Simulation summary

| Formula | Space group | Case | Method | Remark | Result | experiment |
|---|---|---|---|---|---|---|
| Sr3HfZr2O9 | P4/mmm | - | MACE-MPA-0 (machine-learned potential) | - | lowest optical phonon at the zone centre (negative if imaginary) -71.35 cm⁻¹ | - |
| BeCd4Se2Te3 | Cm | +2% uniaxial strain along [001], other dimensions held | HSE06@PBE | - | theoretical smallest direct gap 1.232 eV | - |
| LiBaP | P-62m | - | PBE+D3(BJ) | - | elastic constant C13 29.35 GPa; elastic constant C33 83.27 GPa; elastic constant C44 34.57 GPa | - |
| MgSbF5 | P21/c | - | HSE06@PBE | - | theoretical band gap 5.54 eV | - |
| zinc-blende Si0.5Ge0.5 | F-43m | - | DFT (PBE) | - | energy relative to the Cm structure 5.76 meV/atom | - |
| hcp La | P63/mmc | - | DFT (PBEsol) | - | density of states within about 0.2 eV of the Fermi level 1.782 states/eV per atom | - |
| In2GaPSb2 | I-4m2 | -1% uniaxial strain along [001] | r2SCAN meta-GGA | doubtful: the gap is so narrow that the bands may be crossed or inverted | theoretical band gap 0.07 eV | - |
| Ti7IrSi8 | Pm | -1% biaxial strain in the (001) plane | MACE-MPA-0 (machine-learned potential) | - | energy relative to the unstrained cell 1.951 meV/atom; mean in-plane stress, positive in tension -2.146 GPa | - |
| AuCuSn8 | C222 | -2% uniaxial strain along [100] | DFT (PBEsol) | doubtful | density of states within about 0.2 eV of the Fermi level 0.434 states/eV per atom | - |
| RuPtO4 | Cmmm | - | DFT (PBEsol) | - | volume 10.6 Å³ per atom | - |
| sphalerite-type cadmium telluride | - | - | GW (G₀W₀@PBE) | - | theoretical band gap 1.19 eV | band gap 1.45 eV (298 K) |
| rock-salt germanium selenide | - | - | DFT (PBEsol) | - | volume 21.5 Å³ per atom | GeSe (Pnma): volume 22.91 Å³/atom (diffraction) |
| TiSiO4 (titanium orthosilicate) | Cmmm | -0.75% biaxial strain in the (001) plane | PET-MAD-S 1.6+D3(BJ) (machine-learned potential) | - | energy relative to the unstrained cell 1.489 meV/atom; mean in-plane stress, positive in tension -3.610 GPa | - |
| CuPt-ordered GaP0.5As0.5 | - | - | GFN1-xTB (tight binding) | - | volume 23.2 Å³ per atom | - |
| GaAl3O6 | R3 | +4.5% shear strain between [11-20] and [1-100] | DFT (PBEsol) | - | hole mass (harmonic mean over directions) 1.570 m_e; energy relative to the unstrained cell 7.910 meV/atom; shear stress 6.351 GPa | - |
| CsRbAg2F6 | P4/mmm | P4/mmm order with 67% unlike pairs | DFT-LDA | - | density of states within about 0.4 eV of the Fermi level 0.255 states/eV per atom | - |
| WMoTe4 | - | sheet, +1.5% uniaxial strain along a shortest lattice vector | DFT (PBE) | - | hole mass (harmonic mean over directions) 0.523 m_e; energy relative to the unstrained cell 1.870 meV/atom; uniaxial stress, positive in tension 1.156 N/m | - |
| In2Ga3AsN4 | P1 | +2.4% uniaxial strain along [001] | GFN1-xTB (tight binding) | - | volume 16.0 Å³ per atom | - |
| ZrTaSi2 | Pmc2_1 | - | PET-OMAD-S (machine-learned potential) | - | formation energy -0.77 eV per atom | - |
| alpha-NaS | P-62m | at 0.5 GPa | DFT (PBE) | - | theoretical band gap 0.86 eV | - |
| Hf3TiN4 | Pmm2 | - | PET-OMat-S (machine-learned potential) | - | volume 11.2 Å³ per atom | - |
| PI3 | - | sheet | PW91 | without LO-TO splitting | highest zone-center phonon 309 cm⁻¹ | - |
| khatyrkite (Al2Cu) | - | - | PBE+D3(BJ) | - | volume 14.3 Å³ per atom | volume 14.96 Å³/atom (diffraction) |
| 3C-silver | - | - | SevenNet-l3i5 (machine-learned potential) | - | shear modulus (Hill average) 21.59 GPa; Young's modulus (Hill average) 60.13 GPa; elastic constant C11 111.1 GPa; elastic constant C12 84.26 GPa; elastic constant C44 29.72 GPa | shear modulus 30.3 GPa (293 K, isotropic aggregate), Young's modulus 76 GPa (fcc, 293 K), C11 122.2 GPa (fcc, single crystal, 298 K, adiabatic), C12 90 GPa (fcc, single crystal), C44 46.4 GPa (single crystal, 300 K, ultrasonic pulse-echo) |
| Cs2Na2OBr2 | I4/mmm | - | DFT-LDA | doubtful: it includes the strain energy of another functional's geometry | formation energy -1.52 eV per atom | - |
| Ga2BiSb3Te9 | - | sheet | DFT-LDA | doubtful | electron affinity 4.97 eV | - |
| ordered Mg0.5Zn0.5Cl2 | P2/m | - | PBE+D3(BJ) | - | static dielectric constant 7.4 | - |
| InGaAlP3 | Cm | Cm order with 57% unlike pairs | PBE+D3(BJ) | doubtful: it includes the strain energy of another functional's geometry | formation energy -0.40 eV per atom | - |
| TlFeO3 | R-3c | - | DFT (PBE) | - | lattice constant a 5.444 Å; lattice constant c 13.27 Å; density 9.019 g/cm³; mean distance to the nearest neighbour 2.033 Å; shortest distance from O to its first shell of neighbours 1.979 Å; longest distance from O to its first shell of neighbours 1.979 Å | - |
| TaMo3N4 | R-3m | at 1.5 GPa | r2SCAN meta-GGA | - | theoretical band gap 0.00 eV | - |
| Ti2Nb3N5 | R-3m | +1% biaxial strain in the (11-20) plane, other dimensions held | DFT (PBE) | - | mean distance to the nearest neighbour 2.169 Å; shortest distance from N to its first shell of neighbours 2.128 Å; longest distance from N to its first shell of neighbours 2.236 Å | - |
| AuPO2 | R-3m | - | PET-OMAD-S (machine-learned potential) | - | volume 12.8 Å³ per atom | - |